Simulation summary

HSE06 run on CrNb5 [Cmmm, orthorhombic], biaxially strained by -2.4% in the (010) plane finished: N(E) within ~0.2 eV of E_F = 0.949 states/eV per atom, strain energy = 7.949 meV per atom, average of the two in-plane principal stresses (tension taken as positive) = -2.276 GPa
MACE-MPA-0 (machine-learned potential) run on As2B3InSb2 [Amm2, orthorhombic], biaxially strained by -4.5% in the (001) plane finished: strain energy = 22.74 meV per atom, average of the two in-plane principal stresses (tension taken as positive) = -4.316 GPa
GGA-PBEsol run on ordered Mg0.25Cd0.25Zn0.5Se [I-42m, tetragonal] finished: effective mass of electrons = 0.11 mₑ
LDA run on BiGaS4 [Cmmm, orthorhombic] finished: N(E) within ~0.2 eV of E_F = 0.651 states/eV per atom
GGA-PBEsol run on Al2SiTi [Cmcm, orthorhombic] finished: N(E) within ~0.2 eV of E_F = 0.321 states/eV per atom, G_Hill = 60.91 GPa, isotropic Young's modulus in the Voigt–Reuss–Hill (VRH) scheme = 155.9 GPa, ν_H = 0.280, polycrystalline longitudinal elastic wave velocity v_l = 7.499 km s⁻¹, v_t (polycrystal) = 4.149 km s⁻¹
PET-OMAD-S (machine-learned potential) run on AsIn3P2 [Pmn21, orthorhombic] finished: Debye temperature derived from elastic moduli = 269.6 K
r²SCAN+rVV10 run on Cl6Ge2Ni [P-3, trigonal] finished: bulk modulus B_0 = 18 GPa
r²SCAN+SOC run on TiRu5 [Cmmm] finished: N(E) within ~0.2 eV of E_F = 0.988 states/eV per atom
r²SCAN run on lutetium titanate [C2/m, monoclinic], [001] axis strained uniaxially by -3% finished: strain energy = 5.062 meV per atom, axial stress under uniaxial loading (tensile positive) = -3.723 GPa
SCAN+rVV10 run on HfPtSi [F-43m, cubic] finished: hole eff. mass (directional harmonic avg.) = 0.544 mₑ
PET-OMAD-S (machine-learned potential) run on MoTa [Fd-3m, cubic] (remark: without LO-TO splitting) finished: maximum zone-center phonon frequency (no LO-TO splitting) = 236 cm-1
GGA-PBEsol run on ordered TiMnAl1.5Ga0.5 [I4mm, tetragonal] finished: computed energy band gap = 0.0 eV
r²SCAN run on calcium tungstate [I41/a, tetragonal], [001] axis strained uniaxially by +1.5% finished: softest optical mode frequency at q = 0 (negative if unstable) = 81.72 cm-1
PET-OMAD-S (machine-learned potential) run on Mo2P3V [R32, rhombohedral] finished: G_Hill = 121.9 GPa, isotropic Young's modulus in the Voigt–Reuss–Hill (VRH) scheme = 305.3 GPa, highest zone-center phonon frequency of the computed cell = 419.3 cm-1, ΔE_mix vs. P-6m2 MoP and P-6m2 VP = -12.71 meV per atom, ν_H = 0.253, polycrystalline longitudinal elastic wave velocity v_l = 7.366 km s⁻¹
SCAN run on TlCu2InCl6 [R-3] finished: computed energy band gap = 1.5 eV
r²SCAN+rVV10 run on Hf3ZrCl8 [R3m] finished: effective mass of electrons = 0.66 mₑ
optB86b-vdW run on RuCuAl2 [R3m] finished: N(E) within ~0.2 eV of E_F = 0.500 states/eV per atom
r²SCAN run on MgScZr2 [P4mm, tetragonal] finished: intrinsic resistivity at 300 K = 109 uOhm cm
r²SCAN run on BaNi3Cu2 [P6/mmm] finished: crystallographic density D_x = 7.976 g/cm3, avg. NN distance r_NN = 2.556 Å, lattice parameter along the a axis = 5.202 Å, unit-cell parameter c = 3.913 Å, mean Cu-site bond distance (CN = 6) = 2.466 Å
PET-OMat-S (machine-learned potential) run on LiInAs [P-3m1] finished: volume per atom = 24 Å³ per atom
GGA-PBEsol run on ordered V5In0.5Ga0.5 [C2/m, monoclinic], biaxially strained by -2% in the (100) plane finished: volume per atom = 13 Å³ per atom
GGA-PBEsol run on Au3Zn [Pm-3m, cubic] (remark: without LO-TO splitting) finished: maximum zone-center phonon frequency (no LO-TO splitting) = 153 cm-1
GGA-PBEsol run on ordered RuAl0.75In2.25 [P1, triclinic], biaxially strained by +2.4% in the (001) plane finished: softest optical mode frequency at q = 0 (negative if unstable) = 46.61 cm-1
HSE06 run on ordered Mg0.25Cd0.5Hg0.25Te [P-42m, tetragonal], at 1 GPa finished: computed energy band gap = 1.5 eV
r²SCAN run on ZrNi2Si2 [I4/mmm] finished: volume per atom = 14 Å³ per atom [lab value: volume = 13.61 Å³/atom (diffraction)]
GGA-PBEsol run on Hg4SSe2Te [I-42m] finished: bulk modulus B_0 = 51 GPa
r²SCAN+D3(BJ)-ATM run on Au3NbSe3Te [R3m, rhombohedral] finished: hole eff. mass (directional harmonic avg.) = 0.388 mₑ
r²SCAN run on AgMg2Y3 [P4/mmm, tetragonal], keeping the Mg2Sc3Ag lattice finished: intrinsic resistivity at 300 K = 39 uOhm cm
GGA-PBEsol run on BaScSe2 [R-3m, rhombohedral] finished: volume per atom = 26 Å³ per atom
PET-OMat-S (machine-learned potential) run on Pb3S2Se3Zn2 [R3m, rhombohedral], keeping the Pb3Sn2S2Se3 lattice (remark: without LO-TO splitting) finished: maximum zone-center phonon frequency (no LO-TO splitting) = 229 cm-1
SevenNet-0 (machine-learned potential) run on ordered K0.5Na0.5AlSi [P4mm, tetragonal] finished: bulk modulus B_0 = 22 GPa
r²SCAN run on SbScO3 [R3m] finished: highest zone-center phonon frequency of the computed cell = 732.8 cm-1